Computed values

We ran r2SCANh on tetragonal La₂MoO₆ (I4₁/acd) (remark: without LO-TO splitting) and found that its highest-frequency Γ mode without LO–TO splitting is 937 cm⁻¹.
When RaLuAcTiO6 (F-43m) is calculated with PBE0 (remark: without LO-TO splitting), the highest-frequency Γ mode without LO–TO splitting is 786 cm⁻¹.
When Pb2InPaS6 (P21/c) is calculated with PBEsol (remark: without LO-TO splitting), the highest-frequency Γ mode without LO–TO splitting is 363 cm⁻¹.
When zinc-blende Ge₀.₅Si₀.₅ is calculated with HSEsol (remark: without LO-TO splitting), the highest-frequency Γ mode without LO–TO splitting is 428 cm⁻¹. In experiments on Ge0.5Si0.5 (diamond-type random alloy, Fd-3m), the highest zone-centre phonon is 490 cm⁻¹ (film, 300 K, Raman scattering).
We ran HSE06 on orthorhombic NNbO₃Zr (Pca2₁) (remark: without LO-TO splitting) and found that its highest-frequency Γ mode without LO–TO splitting is 847 cm⁻¹.
We ran r²SCAN on monoclinic F₂O₂₃Si₁₀Zn₄ (C2) (remark: without LO-TO splitting) and found that its highest-frequency Γ mode without LO–TO splitting is 1237 cm⁻¹.
When monoclinic Ca₃O₁₅Si₃Ti₂Zr (C2/c) is calculated with PBE0 (remark: without LO-TO splitting), the highest-frequency Γ mode without LO–TO splitting is 1014 cm⁻¹.
When triclinic Gd₉O₂₈TaTi₆ (P1) is calculated with r²SCAN (remark: without LO-TO splitting), the highest-frequency Γ mode without LO–TO splitting is 853 cm⁻¹.